Computed values

formula & symmetry & case & theory & remark & result & lab value \\
\hline
GaInP$_{2}$ & P3m1 & -1.5% biaxial strain in the (0001) plane & PBEsol & - & total energy per atom referenced to zero strain 5.192 meV/atom; average in-plane stress (tensile positive) -2.497 GPa & - \\
CaF2-type CoSi$_{2}$ & - & -0.5% uniaxial strain along [111] & r2SCAN & - & V/N 12 Å³ per atom & unstrained CoSi2 (Fm-3m): volume 12.87 Å³/atom (diffraction) \\
TiTaNi2Si4 & P2/m & - & PBE & - & average of the 12 shortest interatomic distances from the Ta site 2.762 Å & - \\
GeN$_{8}$Si$_{4}$Sn & Pm & -2% biaxial strain in the (001) plane & GFN1-xTB (tight binding) & doubtful & CBM effective mass 1.61 m₀ & - \\
Ge$_{7}$Si & P$\bar{4}$3m & -1.5% biaxial strain in the (001) plane & SevenNet-l3i5 (machine-learned potential) & - & V/N 23 Å³ per atom & - \\
Ba$_{5}$P$_{4}$ & Pnma & -0.8% uniaxial strain along [001] & CHGNet 0.3.0+D3(BJ) (machine-learned potential) & doubtful & V/N 32 Å³ per atom & unstrained Ba5P4 (Pnma): volume 32.10 Å³/atom (diffraction) \\
IrRuCl6 & - & sheet & PW91 & - & calculated band gap 0.0 eV & - \\
MnO$_{4}$P & Cmcm & -1% biaxial strain in the (001) plane & PBE & - & magnetic moment 0.7 μB per atom & - \\
HNaO$_{4}$SiZn & P2$_{1}$2$_{1}$2$_{1}$ & +1.5% biaxial strain in the (100) plane & PW91 & - & calculated minimum direct band gap 3.580 eV & - \\
CSi$_{7}$ & Pmm2 & - & GFN1-xTB (tight binding) & - & elastic Debye temperature θ$_{D}$ 607.5 K & - \\
CCaO$_{3}$ & Pnma & -0.8% biaxial strain in the (001) plane & PBEsol & doubtful: the differences between the cells may be largely numerical noise or rounding & CBM effective mass 1.31 m₀ & - \\
wurtzite SZn & - & -2% biaxial strain in the (0001) plane & PBE & - & frequency of the lowest Γ-point optical mode (negative values denote imaginary frequencies) 70.80 cm-1; one-third of the trace of the high-frequency dielectric tensor 5.855 & unstrained SZn (phase not stated): electronic permittivity 5.2 (optical dielectric constant) \\